First-principles data

Task: estimate the PBEsol result for WMo (Cmmm) (+1.6% biaxial strain in the (100) plane) (remark: without LO-TO splitting).
Answer: highest zone-center phonon frequency 233 cm⁻¹

Q: What does rVV10 give for Hf3VS8 (P-3m1) (-1% biaxial strain in the (0001) plane)?
A: The strain normal to the (0001) plane is 0.677 %.

Task: estimate the r2SCAN result for NbN (Fm-3m) (remark: doubtful).
Answer: mean Fermi velocity 8.498 10⁵ m/s

Q: What does HSE06 give for Sc2YLaO6 (R32)?
A: The calculated smallest direct gap is 5.614 eV.

Experiment gives SnCl2 (Pnma) a density of 3.95 g/cm³ (orthorhombic, 298 K) and a = 7.793, b = 4.43, c = 9.207 Å (diffraction, on the paper's own axes).
Task: estimate the PBEsol result for PbCl2-type stannous chloride.
Answer: density 4.153 g/cm³, mean distance to the nearest neighbour 2.699 Å, lattice constant a 7.647 Å, lattice constant b 4.311 Å, lattice constant c 9.198 Å and mean distance from the Sn site to its 7 nearest neighbours 2.928 Å

Task: estimate the PBEsol result for CuAu2LiSe2 (P-6m2).
Answer: density 10.53 g/cm³, mean distance to the nearest neighbour 2.661 Å, lattice constant a 4.540 Å, lattice constant c 5.499 Å and mean distance from the Au site to its 14 nearest neighbours 2.930 Å

Experimentally, Co (Fm-3m) has a C12 of 160 GPa (298 K), a C44 of 92 GPa (298 K) and a Poisson's ratio of 0.337 (β (fcc), 298 K). Experimentally, Co (P63/mmc) has a longitudinal speed of sound of 5.73 km/s (polycrystal) and a transverse speed of sound of 3000 m/s. Experimentally, Co (cubic close-packed (fcc), nanocrystalline, Fm-3m) has an ordered moment of 1.8 μB (film, 21.6 nm, for Co, 300 K, SQUID magnetometry).
Task: estimate the revPBE result for fcc cobalt.
Answer: elastic constant C12 160.6 GPa, elastic constant C44 138.5 GPa, largest spin moment on one atom 1.746 μB, Poisson's ratio (Hill average) 0.290, longitudinal speed of sound in a polycrystal 6.114 km/s and transverse speed of sound in a polycrystal 3.322 km/s

Q: What does PBEsol give for CdMnBa2O4 (P4/mmm) (+1.2% biaxial strain in the (001) plane)?
A: The strain normal to the (001) plane is -1.039 %.

Q: What does PBEsol give for LiC (Immm) (-2.25% biaxial strain in the (100) plane, other dimensions held)?
A: The hole mass (harmonic mean over directions) is 1.730 m_e, the energy relative to the unstrained cell is 5.382 meV/atom and the mean in-plane stress, positive in tension is -3.538 GPa.

Q: What does LDA give for ZnSn2MgO4 (P4mm) (on the lattice of CdSn2ZnO4) (remark: doubtful)?
A: The hole mass (harmonic mean over directions) is 1.079 m_e.

Task: estimate the WC result for GaInS2 (P4/mmm) (remark: doubtful).
Answer: mean Fermi velocity 8.066 10⁵ m/s

Task: estimate the vdW-DF-C09 result for CaAl2ZrO6 (R32).
Answer: calculated band gap 3.66 eV

Q: What does HSE06@PBE give for ZnCdAl4Se8 (C2)?
A: The calculated smallest direct gap is 3.050 eV.

Task: estimate the r2SCAN+rVV10 result for SnMgSTe (R3m) (-0.5% biaxial strain in the (0001) plane).
Answer: energy relative to the unstrained cell 0.337 meV/atom and mean in-plane stress, positive in tension -0.435 GPa

Task: estimate the r2SCAN result for Sn2HfN4 (Pm).
Answer: calculated band gap 1.09 eV

Q: What does revPBE give for MnNiF4 (Cmmm)?
A: The calculated band gap is 0.64 eV.